- HfSiO4 (space group F222): DFT-PBEsol formation enthalpy -2.98 eV/atom [expt.: HfSiO4 (I41/amd): formation enthalpy = -2050 kJ/mol (powder, 298 K, drop solution calorimetry)]
- Ga2BC2 (space group I4/mmm): DFT-PBEsol formation enthalpy 0.70 eV/atom
- CaMgAsI (space group Pmm2): DFT-PBEsol formation enthalpy -0.91 eV/atom
- RuAg (space group P-6m2): DFT-PBE formation enthalpy 0.58 eV/atom
- FePtPd3Ni3 (space group P-4m2): SevenNet-0 (machine-learned potential) formation enthalpy -0.03 eV/atom
- YGa5N6 (space group Cm): DFT-PBE (remark: doubtful: it includes the strain energy of another functional's geometry) formation enthalpy -0.53 eV/atom
- CoPd (space group P-6m2): DFT-PBE formation enthalpy 0.09 eV/atom
- ordered YSc2.5Al0.5N4 (space group P4/mmm): DFT-PBEsol formation enthalpy -1.80 eV/atom
- AlB5As6 (space group P-6m2): r²SCAN+rVV10 (remark: doubtful: it includes the strain energy of another functional's geometry) formation enthalpy 0.54 eV/atom
- Na2SnO2 (space group P212121): DFT-r2SCAN (remark: doubtful: it includes the strain energy of another functional's geometry) formation enthalpy -1.56 eV/atom
- Ru6GeAs (space group R-3m): DFT-PBE (remark: doubtful: it includes the strain energy of another functional's geometry) formation enthalpy 0.24 eV/atom
- NaLi2F3 (space group P21/m): DFT-PBEsol formation enthalpy -2.84 eV/atom
- ordered BiGa0.5In0.5O3 (space group P-6m2): DFT-PBEsol formation enthalpy -1.47 eV/atom
- beta-silicon nitride: RPBE (remark: doubtful: it includes the strain energy of another functional's geometry) formation enthalpy -0.82 eV/atom [expt.: formation enthalpy = -828 kJ/mol (powder, 298.15 K, fluorine combustion calorimetry)]
- Cd3B2Pb3C2 (space group P-6m2): PET-OMAD-S (machine-learned potential) formation enthalpy 1.19 eV/atom
- Cs2Pd3Se4 (space group Fddd): DFT-PBEsol formation enthalpy -0.74 eV/atom